Calculated properties

monoclinic W$_{2}$PN$_{3}$ (Cm, #8) by PET-OMat-S (machine-learned potential) -> G$_{H}$ 152.4 GPa, Hill-averaged Young's modulus 387.6 GPa, max. Γ phonon freq. (computed cell) 1035 1/cm, formation energy referenced to the P$\bar{6}$m2 phases of WN$_{2}$ and WP$_{2}$ 104.4 meV/atom, Poisson's ratio from the Hill-averaged bulk and shear moduli 0.272, longitudinal wave speed c$_{L}$ in a polycrystal 6.684 km s⁻¹
eta2-AlCu (C2/m), (100) surface, 6.0 Å film by MACE-MPA-0 (machine-learned potential) -> surface formation energy 1.27 J m-2
lautite (CuAsS) (Pnma, #62), (010) facet, 7.5 Å film by r²SCAN -> surface formation energy 0.48 J m-2
cubic scandium mononitride by PET-OMAD-S (machine-learned potential) -> bulk elastic modulus 194 GPa; vs measured: bulk modulus 221 GPa (powder, synchrotron XRD in a diamond anvil cell to 53.9 GPa)